Q: What does r2SCAN give for Hf2Ni in I4/mcm?
A: The average volume per atom is 18 Å3/atom.
Experiment gives it a volume of 17.95 Å³/atom (diffraction).

Task: estimate the MACE-MPA-0 (machine-learned potential) result for β-trisilicon tetranitride (P63/m starting geometry).
Answer: average volume per atom 11 Å3/atom
In experiments on it, the volume is 10.39 Å³/atom (200 K, diffraction).

Q: What does rev-vdW-DF2 give for stannous sulfide in Imm2, No. 44 (ε_biax = -1.2% in the (010) plane)?
A: The average volume per atom is 24 Å3/atom.
As measured, unstrained SnS (Pnma) has a volume of 24.54 Å³/atom (diffraction).

Q: What does PET-OMat-S (machine-learned potential) give for rock salt carborundum in Fm-3m, No. 225 (ε_biax = +1% in the (001) plane)?
A: The average volume per atom is 8 Å3/atom.
Experiment gives unstrained SiC (R3m) a volume of 10.35 Å³/atom (diffraction).

Q: What does r2SCAN give for L10 MnNi in P4/mmm (at 3 GPa) (remark: doubtful: the run may have ended in a false, metastable or unconverged electronic or spin state)?
A: The average volume per atom is 12 Å3/atom.
Measurements on MnNi (P4/mmm) at ambient pressure find a volume of 11.89 Å³/atom (diffraction).

Q: What does MACE-MPA-0 (machine-learned potential) give for tantalum monoarsenide in F-43m, No. 216?
A: The average volume per atom is 25 Å3/atom.

Q: What does PBEsol give for zinc selenite in Pbca, No. 61 (uniaxial strain ε = +0.75% along [100])?
A: The average volume per atom is 13 Å3/atom.
In experiments on unstrained ZnSeO3 (Pbca), the volume is 13.40 Å³/atom (diffraction).

Q: What does PBEsol give for Al3Ga3As2Sb4 in Cm, No. 8?
A: The average volume per atom is 27 Å3/atom.